DFT results

formula & symmetry & case & functional & V/N [Å^3/atom] & experiment \\
\hline
Bi4As2Se3 & P-3m1 & - & rev-vdW-DF2 & 28 & - \\
SrZnF4 & I41/a & - & DFT-r2SCAN & 14 & volume = 14.42 Å³/atom (diffraction) \\
InSc2S & R-3m & +1.5% strain applied along the [1-100] axis & DFT (LDA) & 20 & - \\
La5As4Sb & R-3m & - & DFT-PBEsol & 29 & - \\
Al3NiCo & Imm2 & biaxial ε_∥ = +1%, (100) plane & DFT-r2SCAN & 13 & - \\
RuPtP & F-43m & +0.5% biaxial strain in the (110) plane & DFT-PBEsol & 14 & - \\
NiHf8Ge3 & P422 & - & DFT-r2SCAN & 19 & - \\
Co4HfSc3 & Pmmm & biaxial ε_∥ = +0.75%, (001) plane & MACE-MPA-0 (machine-learned potential) & 15 & - \\
IrLaBa2O6 & C2/m & - & DFT-PBEsol & 15 & - \\
InCuTe2 & Pmn2_1 & biaxial ε_∥ = +3%, (001) plane & DFT-r2SCAN & 31 & unstrained InCuTe2 (I-42d): volume = 29.33 Å³/atom (diffraction) \\
CsAgBr2 & P4/nmm & - & DFT-HSE06 & 37 & CsAgBr2 (Cmcm): volume = 33.86 Å³/atom (diffraction) \\
Ga3AgBa & I4mm & - & SCAN+rVV10 & 22 & - \\
Ni7Nb & P-6m2 & - & DFT-HSE06 & 11 & - \\
GaPd4Pt4 & I4/mmm & - & DFT-HSE06 & 15 & - \\
NiTi austenite & - & - & MEAM (force field) & 13 & NiTi (P21/m): volume = 13.64 Å³/atom (diffraction) \\
TaHfScO6 & P-31c & biaxial ε_∥ = -0.75%, (0001) plane & DFT-PBEsol & 12 & - \\
ordered Zr0.5Ti0.5NiGe2 & P4mm & - & DFT-r2SCAN & 15 & - \\
Ga2Zr3 & P4/mbm & - & HSE03 & 20 & volume = 19.94 Å³/atom (diffraction) \\
beta-SnSe & Cmcm & -1% strain applied along the [001] axis & r2SCAN+rVV10 & 26 & unstrained SnSe (Fm-3m): volume = 27.27 Å³/atom (diffraction) \\
Ti2NbCu12 & I4/m & at 5 GPa & DFT-HSE06 & 12 & - \\
RuTiSrBaO6 & F-43m & +4.5% strain applied along the [111] axis & PET-OMat-S (machine-learned potential) & 13 & - \\
GaFeMnW & P4_222 & - & MACE-MPA-0 (machine-learned potential) & 13 & - \\
Zn2CdSTe2 & C222 & biaxial ε_∥ = -2%, (001) plane & DFT-PBEsol & 23 & - \\
CrNb3TiN5 & Imm2 & - & SevenNet-l3i5 (machine-learned potential) & 10 & - \\